Calculated properties

Compound & Symmetry & System & experiment & Theory & Remark & Result \\
\hline
PbSrZr2O6 & No. 8 & - & - & MACE-MPA-0 (machine-learned potential) & - & shear modulus (Hill average) 50.25 GPa; Young's modulus (Hill average) 133.0 GPa; energy relative to the Amm2 structure -3.90 meV/atom \\
RuCoNiSi6 & No. 156 & - & - & DFT-PBE & - & energy of formation -0.4 eV per atom \\
ordered In0.5Al0.5YN2 & No. 115 & - & - & DFT-r2SCAN & - & theoretical smallest direct gap 1.270 eV \\
ordered Hf0.5Zr0.5 & No. 187 & biaxially strained by -3% in the (0001) plane & - & DFT-PBEsol & - & lowest optical phonon at the zone centre (negative if imaginary) 68.29 cm⁻¹ \\
TaVSe5 & No. 6 & - & - & DFT-r2SCAN & - & theoretical band gap 0.0 eV \\
CuAl3 & No. 65 & - & - & DFT-PBE & - & volume 15 Å³ per atom \\
Se & No. 51 & biaxially strained by -1.5% in the (001) plane & unstrained Se (P3121): band gap = 1.8 eV (0 K) & DFT (LDA) & - & theoretical band gap 0.0 eV \\
Zr3TaAl2C2 & No. 156 & -0.75% [0001] uniaxial strain & - & CHGNet 0.3.0 (machine-learned potential) & - & energy relative to the unstrained cell 0.289 meV/atom; uniaxial stress, positive in tension -0.787 GPa \\
ordered Sn0.5Si0.5C & No. 156 & - & - & SevenNet-l3i5 (machine-learned potential) & without LO-TO splitting & top optical phonon 847 cm⁻¹ \\
MnPtGeSi & No. 4 & - & - & DFT-PBE & - & density of states within about 0.2 eV of the Fermi level 0.469 states/eV per atom; spin polarisation near the Fermi level -4.83 %; largest spin moment on one atom 1.497 μB \\
CuPt-ordered In2PAs & R3m & - & - & GFN1-xTB (tight binding) & - & shear modulus (Hill average) 19.43 GPa; Young's modulus (Hill average) 52.62 GPa; elastic constant C11 90.31 GPa; elastic constant C12 47.66 GPa; elastic constant C13 42.44 GPa; elastic constant C33 95.71 GPa \\
tetragonal MoO2 & - & - & a = 4.847, c = 2.814 Å (diffraction); MoO2 (rutile-type): density = 6.47 g/cm³ & DFT-PBE & - & density 6.088 g/cm³; mean distance to the nearest neighbour 2.013 Å; lattice constant a 4.670 Å; lattice constant c 3.200 Å; mean distance from the Mo site to its 6 nearest neighbours 2.041 Å \\